Ge2As2Te5 (P-3m1), Al on the Ge site, substituted fraction x = 1/8
functional: GGA-PBEsol
calculated widest gap near the Fermi level: 0.305 eV
calculated gap between filled and empty levels: 0.000 eV

HfZrO4 (HZO) (Pc), Y on the Zr site, substituted fraction x = 1/4
functional: r²SCAN
calculated widest gap near the Fermi level: 4.502 eV
calculated gap between filled and empty levels: 0.000 eV

WMoO6 (P4mm)
functional: B3LYP
calculated widest gap near the Fermi level: 1.581 eV
calculated gap between filled and empty levels: 1.581 eV

InGaAl2O6 (P1), neutral F interstitial, supercell size: 30 atoms
functional: HSE06@PBE
remark: doubtful
calculated widest gap near the Fermi level: 1.774 eV

argutite (germanium oxide), P on the O site, -2% biaxial strain in the (001) plane, 1/16 doping
functional: LDA
remark: doubtful
calculated widest gap near the Fermi level: 0.430 eV
observed: undoped GeO2 (rutile, P42/mnm): band gap = 4.68 eV

zinc-blende GaAs (F-43m), neutral Ga vacancy, 32-atom cell
functional: RPBE
remark: doubtful: the moment doesn't fit the electron count, so bands are partly filled on this k-mesh
calculated widest gap near the Fermi level: 0.549 eV
calculated gap between filled and empty levels: 0.000 eV
observed: undoped GaAs (zincblende, F-43m): band gap = 1.42 eV (300 K, spectroscopic ellipsometry)

NaZnP (P4/nmm)
functional: HSEsol
calculated widest gap near the Fermi level: 1.737 eV
calculated gap between filled and empty levels: 1.737 eV

CdInAlO4 (R3m), neutral Al-on-In antisite, supercell size: 28 atoms
functional: GGA-PBEsol
calculated widest gap near the Fermi level: 0.963 eV
calculated gap between filled and empty levels: 0.963 eV

Na3BiO4 (P2/c), Sn on the Bi site, substituted fraction x = 1/4
functional: AM05
calculated widest gap near the Fermi level: 1.740 eV
calculated gap between filled and empty levels: 0.044 eV
observed: undoped Na3BiO4 (monoclinic, P2/c): band gap = 2.61 eV (powder)

GeTi3O8 (C222)
functional: PBE0
calculated widest gap near the Fermi level: 4.746 eV
calculated gap between filled and empty levels: 4.746 eV

SnSi5C6 (P3m1), Ga on the Sn site, substituted fraction x = 1/4
functional: GGA-PBEsol
calculated widest gap near the Fermi level: 0.713 eV
calculated gap between filled and empty levels: 0.000 eV

zinc-blende silicon carbide, P on the C site, substituted fraction x = 1/16
functional: LDA
calculated widest gap near the Fermi level: 0.800 eV
calculated gap between filled and empty levels: 0.000 eV
observed: undoped SiC (3C, F-43m): band gap = 2.2 eV (bulk)

α-quartz silicon dioxide
functional: revPBE+D3(BJ)
calculated widest gap near the Fermi level: 5.823 eV
calculated gap between filled and empty levels: 5.823 eV
observed: band gap = 9.0 eV (quartz, approximate)

Sn2GeSiO8 (P2/m), neutral vacant Sn site, supercell size: 48 atoms
functional: HSEsol
calculated widest gap near the Fermi level: 1.687 eV
calculated gap between filled and empty levels: 0.290 eV
largest spin moment on one atom: 0.702 μB

PbSiC2 (P-4m2), In on the Pb site, substituted fraction x = 1/8
functional: GGA-PBE
calculated widest gap near the Fermi level: 1.091 eV
calculated gap between filled and empty levels: 0.000 eV

Mg6ZnO7 (R-3m)
functional: mBJ
calculated widest gap near the Fermi level: 5.174 eV
calculated gap between filled and empty levels: 5.174 eV

Zr3GeO8 (I-42m)
functional: GGA-PBE
calculated widest gap near the Fermi level: 4.029 eV
calculated gap between filled and empty levels: 4.029 eV

Ge4SSe3, neutral vacant Se site (site 2 of 3) in a sheet, supercell size: 32 atoms
functional: HSE
remark: doubtful: the k-points may have missed a band edge, or a crossing of bands
calculated widest gap near the Fermi level: 1.276 eV
calculated gap between filled and empty levels: 1.276 eV

CsTlSnF6 (P3m1), neutral O interstitial, supercell size: 27 atoms
functional: GGA-PBE
calculated widest gap near the Fermi level: 1.720 eV
calculated gap between filled and empty levels: 1.654 eV

HfGe3O8 (Cmmm)
functional: HSE06@PBE
calculated widest gap near the Fermi level: 3.746 eV
calculated gap between filled and empty levels: 3.746 eV

SnGe2O6 (C2/c)
functional: RPBE
calculated widest gap near the Fermi level: 2.354 eV
calculated gap between filled and empty levels: 2.354 eV

CsH2PO4 (P21/m)
functional: HSE06@PBE
calculated widest gap near the Fermi level: 6.831 eV
calculated gap between filled and empty levels: 6.831 eV

inverse spinel magnesium gallate (Imma), Sn on the Ga site (4-fold site), substituted fraction x = 1/16
functional: PBE+D3
calculated widest gap near the Fermi level: 2.262 eV
calculated gap between filled and empty levels: 0.000 eV

α-germanium(IV) nitride, neutral vacant Ge site (site 2 of 2), supercell size: 28 atoms
functional: HSE03
remark: doubtful: the moment doesn't fit the electron count, so bands are partly filled on this k-mesh
calculated widest gap near the Fermi level: 1.250 eV
calculated gap between filled and empty levels: 0.000 eV
net spin moment of the cell: 3 μB
largest spin moment on one atom: 0.702 μB